Task: estimate the r2SCAN result for AuTe2I (Pmma, no. 51) (-3% isotropic strain within the (010) plane).
Answer: cell volume per atom 30.5 A^3/atom
As measured, unstrained AuTe2I (Pmma) has a volume of 30.24 Å³/atom (diffraction).